First-principles data

* wurtzite cadmium selenide (space group P6_3mc), started as wurtzite: DFT-PBE volume 30 Å³/atom; vs lab value: volume 28.05 Å³/atom (diffraction)
* Mo2STe3 (space group P3m1), +2% biaxial strain in the (0001) plane: rev-vdW-DF2 mean in-plane stress, positive in tension 3.071 GPa
* Sn2TaSe6 (space group P-3m1), +1% biaxial strain in the (0001) plane: PBE+D3(BJ) volume 24 Å³/atom
* PtPd4RuSi3 (space group Pm): DFT-PBEsol density 10.56 g/cm³, mean distance to the nearest neighbour 2.413 Å, lattice constant a 6.164 Å, lattice constant b 3.626 Å, lattice constant c 6.172 Å, β of the conventional cell 113.3 °
* PtHfS2Se2 (space group Pm): GW (G0W0 from PBE) calculated band gap 1.1 eV
* α-sodium hydroxide (space group Cmcm), +4.5% biaxial strain in the (001) plane: DFT-r2SCAN hole mass (harmonic mean over directions) 1.508 m_e, energy relative to the unstrained cell 7.058 meV/atom, mean in-plane stress, positive in tension 2.498 GPa
* Pb2Ni3La (space group P6/mmm): PET-OMat-S (machine-learned potential) energy of formation 0.0 eV/atom
* Ta3VO10 (space group Amm2): r2SCAN+rVV10 calculated band gap 2.4 eV
* Ga2AlPAs2 (space group I-4m2), -3.6% biaxial strain in the (100) plane: DFT-PBEsol lowest optical phonon at the zone centre (negative if imaginary) 73.33 cm⁻¹
* Mn2PBr (space group Cm), +2% uniaxial strain along [100], other dimensions held: DFT-PBE density of states within about 0.4 eV of the Fermi level 0.375 states/eV per atom, largest spin moment on one atom 3.669 μB, energy relative to the unstrained cell 1.303 meV/atom, uniaxial stress, positive in tension 1.360 GPa
* HgGeBr5Cl, nanosheet: DFT (LDA) (remark: doubtful) electron affinity 5.6 eV
* NaHF2 (space group R-3m): DFT-PBEsol lattice constant c 13.76 Å, density 2.159 g/cm³, mean distance to the nearest neighbour 1.435 Å; vs lab value: a = 3.468, c = 13.76 Å (CsCl2I type, 298 K), density 2.14 g/cm³
* fluorite-type cobalt disilicide (space group Fm-3m), at 6 GPa: CHGNet 0.3.0 (machine-learned potential) volume 12 Å³/atom; vs lab value: CoSi2 (Fm-3m) at ambient pressure: volume 12.87 Å³/atom (diffraction)
* EuTe (space group Fm-3m), +2% uniaxial strain along [111]: DFT-PBEsol (remark: doubtful) density of states within about 0.2 eV of the Fermi level 0.725 states/eV per atom, spin polarisation near the Fermi level 83.51 %
* Zn4Cd3S4Se3 (space group R3m): SevenNet-l3i5+D3(BJ) (machine-learned potential) volume 23 Å³/atom
* SnPbCs2I6 (space group P4/m): DFT (LDA) bulk modulus 21 GPa
* Fe2CoPt (space group Pmmm): DFT-PBEsol energy of formation -0.1 eV/atom
* LiCd2Ge (space group F-43m), at 1.5 GPa: PET-MAD-S 1.6 (machine-learned potential) volume 19 Å³/atom
* greenockite (cadmium sulfide): DFT-r2SCAN (remark: without LO-TO splitting) top optical phonon 297 cm-1; vs lab value: CdS (F-43m): highest zone-centre phonon 246 cm⁻¹ (film, 4.1 nm, 100 K, in situ resonant Raman)
* Al3PAsSb (space group P3m1): DFT (LDA) hole mass (harmonic mean over directions) 0.247 m_e
* NaNO2 (space group Imm2), +2% uniaxial strain along [010], other dimensions held: HSE06@PBE calculated smallest direct gap 4.588 eV; vs lab value: unstrained NaNO2 (Imm2): optical gap 3.22 eV (77 K, optical absorption onset)
* Fe3PdN (space group Pm-3m): DFT-PBEsol volume 11 Å³/atom
* ordered Mg0.5Zn0.5O (space group C2/m): DFT (LDA) energy of formation -2.2 eV/atom
* ordered MoS0.25Se1.75 (space group P3m1): HSE06@PBE calculated smallest direct gap 1.607 eV
* BST50 (space group P4mm): DFT-r2SCAN calculated smallest direct gap 2.332 eV; vs lab value: BaSrTi2O6 (alloy, Pm-3m): smallest direct gap 3.96 eV (film, optical transmittance)
* dhcp aluminum (space group P6_3/mmc): DFT (LDA) volume 16 Å³/atom; vs lab value: Al (Fm-3m): volume 16.41 Å³/atom (diffraction)
* Nb6AlP (space group Pm-3): PET-OMAD-S (machine-learned potential) energy of formation -0.3 eV/atom
* AlGaInAs3 (space group Imm2), -1.5% uniaxial strain along [010]: DFT-PBE lattice constant a 4.162 Å, lattice constant b 4.104 Å, lattice constant c 17.80 Å, density 4.766 g/cm³, mean distance to the nearest neighbour 2.519 Å, shortest distance from In to its first shell of neighbours 2.629 Å
* SnTiZr2S8 (space group C2/m), C2/m order with 33% unlike pairs: DFT-HSE06 calculated band gap 1.1 eV
* NbVHf2N4 (space group P-6m2): DFT-PBEsol density of states within about 0.2 eV of the Fermi level 0.456 states/eV per atom
* LiAgF2 (space group I-42d): DFT-PBE volume 14 Å³/atom
* NiMn (space group P4/mmm): DFT-PBEsol largest spin moment on one atom 2.624 μB